Simulation summary

Rb2MgF4 (space group I4/mmm), lattice fixed to that of K2MgF4 by PET-MAD-S 1.6 (machine-learned potential) -> G_VRH 26.84 GPa, VRH-averaged elastic modulus E 72.31 GPa, second-order elastic constant C11 130.7 GPa, second-order elastic constant C12 49.89 GPa, second-order elastic constant C13 47.84 GPa, second-order elastic constant C33 158.4 GPa
Li7Ag2N3 (space group R-3m) by MACE-MPA-0+D3(BJ) (machine-learned potential) -> G_VRH 39.88 GPa, VRH-averaged elastic modulus E 100.9 GPa, second-order elastic constant C11 133.5 GPa, second-order elastic constant C12 39.66 GPa, second-order elastic constant C13 18.24 GPa, second-order elastic constant C33 234.9 GPa
PdAuGe2 (space group Pmn21) by PET-OMAD-S (machine-learned potential) -> G_VRH 33.17 GPa, VRH-averaged elastic modulus E 91.15 GPa
Li6SnWS8 (space group P-42m), on the lattice of Li6GeWS8 by PBE -> G_VRH 4.33 GPa, VRH-averaged elastic modulus E 11.37 GPa, second-order elastic constant C11 27.38 GPa, second-order elastic constant C12 2.91 GPa, second-order elastic constant C13 1.94 GPa, second-order elastic constant C33 22.75 GPa
Pd2Ni2GeSi3 (space group Pm) by MACE-MPA-0 (machine-learned potential) -> G_VRH 63.83 GPa, VRH-averaged elastic modulus E 167.6 GPa
Hf3TiN4 (space group Pm-3m) by SevenNet-l3i5 (machine-learned potential) -> G_VRH 125.0 GPa, VRH-averaged elastic modulus E 325.2 GPa, second-order elastic constant C11 508.1 GPa, second-order elastic constant C12 154.2 GPa, second-order elastic constant C44 98.77 GPa, Poisson's ratio from the Hill-averaged bulk and shear moduli 0.301
NiO (space group R-3m) by WC -> G_VRH 73.66 GPa, VRH-averaged elastic modulus E 198.5 GPa, second-order elastic constant C11 341.9 GPa, second-order elastic constant C12 169.3 GPa, second-order elastic constant C13 176.3 GPa, second-order elastic constant C33 249.8 GPa; vs lab value: shear modulus 90.5 GPa (trigonal, single crystal, 296 K, Hill average from single-crystal constants, ultrasonic pulse), Young's modulus 231.9 GPa (single crystal, 298 K, Voigt-Reuss-Hill average of measured pseudocubic elastic constants)
Al4PAs2Sb (space group Cm) by PET-MAD-S 1.6+D3(BJ) (machine-learned potential) -> G_VRH 37.59 GPa, VRH-averaged elastic modulus E 94.90 GPa, Poisson's ratio from the Hill-averaged bulk and shear moduli 0.263, empirically estimated Vickers hardness 5.675 GPa, polycrystalline longitudinal sound velocity 5.670 km s⁻¹, polycrystalline transverse sound velocity 3.218 km s⁻¹
TiMo7 (space group P2/m) by EAM (force field) -> G_VRH 111.5 GPa, VRH-averaged elastic modulus E 288.9 GPa, Poisson's ratio from the Hill-averaged bulk and shear moduli 0.295, polycrystalline longitudinal sound velocity 6.378 km s⁻¹, polycrystalline transverse sound velocity 3.437 km s⁻¹, Debye temperature ΘD from the average sound velocity 455.0 K
MgCd4O5 (space group R3m) by MACE-MPA-0 (machine-learned potential) -> G_VRH 20.73 GPa, VRH-averaged elastic modulus E 57.84 GPa, second-order elastic constant C11 120.4 GPa, second-order elastic constant C12 67.91 GPa, second-order elastic constant C13 73.59 GPa, second-order elastic constant C33 165.7 GPa
MnNi3Al2 (space group P4/mmm) by PET-OMat-S (machine-learned potential) -> G_VRH 52.15 GPa, VRH-averaged elastic modulus E 140.6 GPa, second-order elastic constant C11 171.1 GPa, second-order elastic constant C12 145.4 GPa, second-order elastic constant C13 143.4 GPa, second-order elastic constant C33 181.2 GPa
Ti2Pt2GeSi (space group Pmn21) by SevenNet-0 (machine-learned potential) -> G_VRH 20.49 GPa, VRH-averaged elastic modulus E 58.90 GPa, Poisson's ratio from the Hill-averaged bulk and shear moduli 0.437, polycrystalline longitudinal sound velocity 4.181 km s⁻¹, polycrystalline transverse sound velocity 1.399 km s⁻¹, Debye temperature ΘD from the average sound velocity 190.0 K
Co4Ag (space group C2) by PET-OMat-S (machine-learned potential) -> G_VRH 43.37 GPa, VRH-averaged elastic modulus E 118.6 GPa, Poisson's ratio from the Hill-averaged bulk and shear moduli 0.367, polycrystalline longitudinal sound velocity 4.755 km s⁻¹, polycrystalline transverse sound velocity 2.176 km s⁻¹, Debye temperature ΘD from the average sound velocity 314.9 K
HgZnSSe (space group Pmm2) by MACE-MPA-0 (machine-learned potential) -> G_VRH 18.09 GPa, VRH-averaged elastic modulus E 48.61 GPa, Poisson's ratio from the Hill-averaged bulk and shear moduli 0.343, polycrystalline longitudinal sound velocity 3.494 km s⁻¹, polycrystalline transverse sound velocity 1.707 km s⁻¹, Debye temperature ΘD from the average sound velocity 194.7 K
Al3P2Sb (space group Imm2) by MACE-MPA-0 (machine-learned potential) -> G_VRH 37.76 GPa, VRH-averaged elastic modulus E 97.86 GPa, Poisson's ratio from the Hill-averaged bulk and shear moduli 0.296, empirically estimated Vickers hardness 5.702 GPa, polycrystalline longitudinal sound velocity 6.434 km s⁻¹, polycrystalline transverse sound velocity 3.465 km s⁻¹
TiNbO4 (space group Pca21) by MACE-MPA-0 (machine-learned potential) -> G_VRH 52.53 GPa, VRH-averaged elastic modulus E 142.5 GPa, Poisson's ratio from the Hill-averaged bulk and shear moduli 0.356, polycrystalline longitudinal sound velocity 7.033 km s⁻¹, polycrystalline transverse sound velocity 3.325 km s⁻¹, Debye temperature ΘD from the average sound velocity 487.6 K